Simulation summary

Ba2SrCaTi4O12 (space group No. 139) was studied in BLYP, where its theoretical band gap equals 1.78 eV.
Within DFT-PBE, the (110) surface of InAlN2 (space group I-42d) (6.7 Å film) is found to have a theoretical band gap of 0.91 eV. In the lab, Al0.5In0.5N (alloy, wurtzite, P63mc) shows an optical gap of 2.56 eV (film, sputtered on sapphire, degenerate n-type 10^20-10^21 cm-3, Burstein-Moss shifted).
Within DFT-r2SCAN, the (110) surface of zinc-blende InP (space group F-43m) (10.4 Å film) is found to have a theoretical band gap of 1.31 eV. In experiments on bulk InP (sphalerite, F-43m), the band gap is 1.35 eV (at Γ).
MoSeTe (space group No. 160) was studied in HSE06@PBE, where its theoretical band gap equals 1.10 eV.
Within DFT (LDA), the ordered Cd0.5Hg0.5Se(11-20) surface (space group No. 156) (8.8 Å thick film) is found to have a theoretical band gap of 0.96 eV.
the TiBrCl(100) surface (space group No. 129) (11.5 Å thick film) was studied in DFT-HSE06, where its theoretical band gap equals 2.83 eV.
Within optB88-vdW, a (10-10) film of Al5GaN6 (about 9 Å thick ({11-20} on the underlying hexagonal axes), with In for the outermost Al) is found to have a theoretical band gap of 1.19 eV.
Within HSE06@PBE, the KNaSe(110) surface (space group No. 216) (7.7 Å thick film) is found to have a theoretical band gap of 2.59 eV.
ThCr2Si2-type LaPd2As2 was studied in optB86b-vdW, where its theoretical band gap equals 0.00 eV. In experiments on it, the band gap is 0 eV (ThCr2Si2 type, collapsed tetragonal, a metal, no gap).
Within DFT-PBEsol, the SbTe(10-10) surface (space group No. 164) (5.0 Å thick film) is found to have a theoretical band gap of 0.26 eV.
Within DFT-r2SCAN, the Sn2ZnO3(100) surface (space group No. 12) (13.3 Å thick film) is found to have a theoretical band gap of 1.83 eV.
Within HSE06@PBE, the zircon-type ZrSiO4(110) surface (7.0 Å thick film) is found to have a theoretical band gap of 6.34 eV. When bulk ZrSiO4 (body-centred tetragonal, I41/amd) is measured, the band gap is 6.5 eV (approximate experimental value).
Within RPBE, the PbZnS2(010) surface (space group No. 8) (3.8 Å thick film) (remark: doubtful: the cells may differ in a second way, such as a distortion that only some of them made, so their differences needn't come from the stated change) is found to have a theoretical band gap of 2.63 eV.
Within DFT-PBEsol, wurtzite aluminum nitride is found to have a theoretical band gap of 4.06 eV. Experimentally, it has a band gap of 6.2 eV (wurtzite, 298 K).
The (11-20) surface of 2H-LiNbS2 (space group P63/mmc) (8.3 Å film) was studied in DFT-HSE06, where its theoretical band gap equals 0.65 eV.
Within DFT (LDA), the (010) surface of TiTaGe2 (space group Amm2) (6.0 Å film) is found to have a theoretical band gap of 0.00 eV.
the ZnSnPAs(010) surface (space group No. 9) (8.2 Å thick film) was studied in HSE03, where its theoretical band gap equals 1.07 eV.
Within DFT-r2SCAN, SrLaBi (space group I4/mmm) is found to have a theoretical band gap of 0.00 eV.
the ordered Mg0.5Cd0.5Te(110) surface (space group No. 122) (4.6 Å thick film) was studied in HSE06@PBE, where its theoretical band gap equals 3.11 eV.
B3 magnesium telluride was studied in HSE06@PBE, where its theoretical band gap equals 3.10 eV. As measured, it has a band gap of 3.6 eV.
The (010) surface of Zn3S2Se (space group Cc) (11.4 Å film) was studied in DFT (LDA), where its theoretical band gap equals 2.15 eV.
PbSnO2 (space group No. 51) was studied in HSE06@PBE, where its theoretical band gap equals 0.89 eV.
the AuGa(001) surface (space group No. 62) (12.6 Å thick film) was studied in DFT-r2SCAN, where its theoretical band gap equals 0.00 eV. Experiment gives bulk AuGa (Pnma) a band gap of 0 eV (a metal, no gap).
The (100) surface of Pb6S3SeTe2 (space group C2/m) (6.6 Å film) was studied in DFT-HSE06 (remark: doubtful: the step to a band edge, which was taken from another method's bands, may not hold here), where its theoretical band gap equals 0.49 eV.